With GFN1-xTB (tight binding), we obtain for GaB3N4 (space group Imm2) (under 2 GPa pressure) a volume per atom of 10.5 Å^3/atom.
Calculations on paratellurite (TeO2) (biaxial ε∥ = +1%, (001) plane) with LAK yield a volume per atom of 15.7 Å^3/atom. In experiments on unstrained TeO2 (P41212), the volume is 14.70 Å³/atom (diffraction).
Calculations on CsMgP (space group P4/nmm) with PBEsol yield a volume per atom of 28.2 Å^3/atom.
Calculations on TaMoRuCo5 (space group Pmm2) with r2SCAN yield a volume per atom of 12.0 Å^3/atom.